Benchmark for C3H7MnNO7 (P212121)

Volume: expt.: 10.78 Å³/atom (293 K, diffraction) | calculated: r2SCAN+U+rVV10 10.32 Å³/atom